Simulation summary

K2 Na1 Pa1 Te4 (P2/m); r²SCAN+rVV10; centroid of the occupied Te 5s PDOS (E_VBM = 0): -9.84 eV; 5p-projected electron count per Te site in the occupied bands: 4.7; centroid of the occupied Te 5p PDOS (E_VBM = 0): -1.39 eV
In1 Sc1 Sr2 Te5 (Cmc2₁); r²SCAN+rVV10; mean Bader basin volume V_Bader of Sr: 20.9 Å3; mean Bader basin volume V_Bader of Sc: 12.3 Å3; mean Bader basin volume V_Bader of In: 22.3 Å3; mean Bader basin volume V_Bader of Te: 44.0 Å3
Au1 F1 Sn1 (C2); r2SCAN meta-GGA; reflectivity at 450 nm: 46 %; reflectivity at 550 nm: 54 %; reflectivity at 633 nm: 53 %; reflectivity at 650 nm: 52 %
Al1 Mg1 O5 P1 (P2₁/c); r2SCAN meta-GGA; 46 component of the elastic stiffness tensor in Voigt notation: 8.3 GPa
CaPd3Rh4O12 (Im-3); r2SCAN meta-GGA; μ_0M: 0.12 T; Fermi-level spin polarization: -62 %
Ag1 Ga1 S1 Se1 (I2₁2₁2₁); HSE06 hybrid DFT; calculated smallest direct band-gap energy E_g,dir: 1.87 eV; calculated band gap with SOC: 1.85 eV [measured: Ag1 Ga1 S1 Se1 (alloy, I-42d): band gap 2.33 eV (nanostructure, UV-vis absorption edge extrapolation)]
Ir1 N1 Sb1 Sr2 (P4/mmm); r²SCAN+rVV10; width of the photon-energy range with hyperbolic dispersion: 0.56 eV; interband ε_2 averaged over 800–2500 nm: 13
Ba2 Lu1 O6 Pa1 (Fm3̄m); r2SCAN meta-GGA; calculated band gap E_g: 3.62 eV
Al12 Mg16 Pd1 (R3m); r2SCAN meta-GGA; heat of formation: -0.06 eV per atom
Al3 Au2 Sr1 (C2/m); r2SCAN meta-GGA; optical absorption per unit volume of a small spherical particle in water between 400 and 700 nm: 21 μm²/μm³; optical absorption per unit volume of a small spherical particle in water between 700 and 1350 nm: 4.9 μm²/μm³
Ba4RhCuZn2 (P-6m2); r²SCAN+rVV10; color coordinate L*: 77; CIELAB red-green coordinate a*: 0.00; b*: 1; CIELAB chroma C*: 1
Zr2CoRhAs2 (Pm); r2SCAN meta-GGA; splitting of the top two valence bands: 0.01 eV
Nd2 O5 S2 Zr2 (I4/mmm); r2SCAN meta-GGA; m_e* (DOS): 1.3 m0; N_c at 300 K: 3.6e+19 cm^-3; CB1–CB2 separation: 0.00 eV; effective mass (holes): 0.71 m0; m_h* (DOS): 2.5 m0; 300 K effective density of valence-band states N_V: 9.6e+19 cm^-3
Br3 F1 Mn2 (C2/m); r²SCAN+U+rVV10 shifted to the HSE06 gap; principal refractive index at 589 nm (axis inclined 23° to c): 1.83; refractive index at 589 nm for light polarized at 12° to a: 1.84; refractive index n_b at 589 nm: 1.85
Cl5 K1 Tl4 (Immm); r²SCAN+rVV10 shifted to the HSE06 gap; direct optical absorption onset E_onset at 1 μm⁻¹: 3.43 eV; calculated absorption onset energy minus bandgap: 0.05 eV; direct optical absorption onset E_onset at 10 μm⁻¹: 4.09 eV; 589 nm absorption coefficient due to k-conserving transitions: 0.00 per μm; maximum theoretical PV efficiency for a 0.5-micrometer-thick absorber (direct absorption only): 1.5 %
η-Ti₃NiAl₂N; r2SCAN meta-GGA; distance between the nearest titanium and nitrogen atoms: 2.11 Å; distance between the nearest nickel and aluminum atoms: 2.44 Å
Cu1 Ir1 Zr2 (Pmc2₁); r2SCAN meta-GGA; avg. Bader charge (Zr): 1.58 e; avg. Bader charge (Ir): -2.11 e; avg. Bader charge (Cu): -1.05 e
Ga3 In2 Sr3 (Cmcm); r2SCAN meta-GGA; mean Bader basin volume V_Bader of Sr: 21.5 Å3; mean Bader basin volume V_Bader of In: 31.6 Å3; mean Bader basin volume V_Bader of Ga: 31.2 Å3
Ag2 Al1 Si1 Sr1 (Imm2); r2SCAN meta-GGA; 44 component of the elastic stiffness tensor in Voigt notation: 30.8 GPa; 55 component of the elastic stiffness tensor in Voigt notation: 35.5 GPa; 66 component of the elastic stiffness tensor in Voigt notation: 23.2 GPa
B2 Ca1 Eu2 O6 (C2/m); r²SCAN+U; avg. spin mag. moment per Eu (own + induced): 7 μ_B
Rb2PbP2O7 (C2/c); r2SCAN meta-GGA; m_e* (DOS): 1.4 m0; N_c at 300 K: 4.4e+19 cm^-3; CB1–CB2 separation: 0.03 eV; effective mass (holes): 2.9 m0; m_h* (DOS): 2.9 m0; 300 K effective density of valence-band states N_V: 1.2e+20 cm^-3
Ca1 O24 Y15 (C2); r2SCAN meta-GGA; μ_0M: 0.019 T; Fermi-level spin polarization: -78 %
Cu1 Ga4 Ni5 (P4/mmm); r2SCAN meta-GGA; PDOS(E_F) of nickel 3d orbitals per eV per atom of Ni: 0.52; PDOS(E_F) of copper 3d orbitals per eV per atom of Cu: 0.12; PDOS(E_F) of gallium 4s orbitals per eV per atom of Ga: 0.042; PDOS(E_F) of gallium 4p orbitals per eV per atom of Ga: 0.23
Mg1 Rb2 Se6 U2 (C2/m); r²SCAN+rVV10; avg. Bader charge (Rb): 0.81 e; avg. Bader charge (Mg): 1.69 e; avg. Bader charge (U): 1.97 e; avg. Bader charge (Se): -1.21 e
F6 K1 Na1 Te1 (P312); r2SCAN meta-GGA; 3p-projected electron count per K site in the occupied bands: 6.0; centroid of the occupied K 3p PDOS (E_VBM = 0): -11.29 eV; 5s-projected electron count per Te site in the occupied bands: 1.8; centroid of the occupied Te 5s PDOS (E_VBM = 0): -7.88 eV; 5p-projected electron count per Te site in the occupied bands: 1.4; centroid of the occupied Te 5p PDOS (E_VBM = 0): -5.84 eV
Ag2 F7 Zn2 (P1̄); r2SCAN meta-GGA; local magnetic moment on Ag: 0.31 μ_B
B1 Cr2 Pt6 (Fm3̄m); r2SCAN meta-GGA; N(E_F) including spin-orbit coupling: 0.76 per eV per atom; atomization energy per atom with SOC: 5.21 eV per atom
Ni2 Pt3 Sr1 (P6/mmm); r2SCAN meta-GGA; absolute value of the spin moment μ_S at the Ni site (SOC included): 0.51 μ_B
Ge1 Pu1 S3 Tl1 (P2₁/m); r²SCAN+rVV10 shifted to the HSE06 gap; refractive index at 589 nm for light polarized at 32° to a: 2.93; principal refractive index at 589 nm (axis inclined 43° to c): 3.17; RI (λ = 589 nm, close to the ac-plane normal): 3.39
YFe2Si3 (Cmcm); r2SCAN meta-GGA; N(E_F): 0.48 per eV per atom
SrNiPt2Ga4 (R-3m); r2SCAN meta-GGA; 4p-projected electron count per Ga site in the occupied bands: 2.3; Ga 4p-band center vs. E_F (occupied states): -3.83 eV
Mg4AuIn (Pmmm); r2SCAN meta-GGA; bulk modulus K: 44 GPa